First-principles data

Hf2Sn2Te3SSe4 (P1)
functional: GGA-PBE
average electron effective mass: 0.70 mₑ

CuI (P3m1), two-dimensional crystal, layer count 3
functional: PBE+D3(BJ)
electron affinity (EA): 3.00 eV
measured: CuI (F-43m): electron affinity = 3 eV

SrCu2Sb2 (P4/nmm), Sb-site Cd (Cd_Sb) (5-fold site), dopant: Cd, 12.5%
functional: r²SCAN
a-axis lattice constant: 4.631 Å
lattice parameter c: 10.51 Å
mean dopant-site bond length (CN = 5): 2.746 Å
relative change in volume per atom: 0.309 %

WMoSi4(1 0 0) (C2/m), 11.7 Å slab
functional: GGA-PBE
workfunction: 4.52 eV

Pb5S4Se(11-20) (R-3m), 8.4 Å slab
functional: GGA-PBE
valence band maximum below the vacuum level: 4.58 eV

fcc Pd
functional: GGA-PBEsol
a-axis lattice constant: 3.877 Å
measured: a = 3.89 Å (fcc)

RuNiSi2(0 1 0) (Pmn21), 5.5 Å slab
functional: r²SCAN
workfunction: 4.83 eV

In2Ga2S2TeSe (P31m), neutral Te-on-In antisite defect (Te_In) (next to 1 In, 2 Se and 1 Te), supercell of 24 atoms
functional: PBE+D3(BJ)
remark: doubtful
total magnetic moment per cell: 0.035 Bohr magnetons
maximum local spin moment: 0.006 Bohr magnetons

MgGeSi2O6 (R3)
functional: LDA
average volume per atom: 11.2 A^3/atom

wurtzite ZnS (P63mc)
functional: LDA
remark: doubtful: it includes the strain energy of another functional's geometry
E_f: -0.89 eV per atom
measured: ZnS (zincblende, F-43m): formation enthalpy = -206 kJ/mol (298.15 K)

beta-HgS (F-43m)
functional: AM05
average volume per atom: 26.3 A^3/atom
measured: volume = 25.05 Å³/atom (diffraction)

In5As4Sb (R3m), Fe substituting for In (site 5 of 5), 6.67% Fe
functional: LDA
remark: doubtful: the moment doesn't fit the electron count, so bands are partly filled on this k-mesh
total magnetic moment per cell: 4.309 Bohr magnetons
maximum local spin moment: 3.196 Bohr magnetons